Simulation summary

Q: What does MACE-MPA-0 (machine-learned potential) give for Zr4Al2CO (P-3m1)?
A: The bulk modulus is 127 GPa.

Q: What does MACE-MPA-0 (machine-learned potential) give for MgZn3Se4 (Pmm2)?
A: The bulk modulus is 53 GPa.

Q: What does PET-OMat-S (machine-learned potential) give for K3SbBi2O9 (P4/mmm, #123)?
A: The bulk modulus is 83 GPa.

Q: What does PBE+D3(BJ) give for La4S3Te3 (R3m, #160)?
A: The bulk modulus is 31 GPa.

Q: What does SevenNet-l3i5 (machine-learned potential) give for Ga3PAs2 (I-4m2, #119)?
A: The bulk modulus is 66 GPa.

Task: estimate the PET-OMAD-S (machine-learned potential) result for YSc6InN8 (C2/m, #12).
Answer: bulk modulus 192 GPa

In experiments on CuBr (F-43m), the bulk modulus is 36.6 GPa (powder, high-pressure neutron diffraction).
Q: What does PBE+D3 give for zinc-blende cuprous bromide?
A: The bulk modulus is 53 GPa.

Task: estimate the DFT-PBEsol result for CdBeSSe (Pmm2, #25).
Answer: bulk modulus 70 GPa

Q: What does PET-OMAD-S+D3(BJ) (machine-learned potential) give for Ga2TeSe (R3m, #160)?
A: The bulk modulus is 37 GPa.

Task: estimate the DFT-PBEsol result for SrAlGeH (P3m1, #156).
Answer: bulk modulus 52 GPa

Q: What does EAM (force field) give for PtAgCu2 (R-3m, #166)?
A: The bulk modulus is 138 GPa.

Task: estimate the PET-OMat-S (machine-learned potential) result for Sn2WReS8 (Pmm2).
Answer: bulk modulus 39 GPa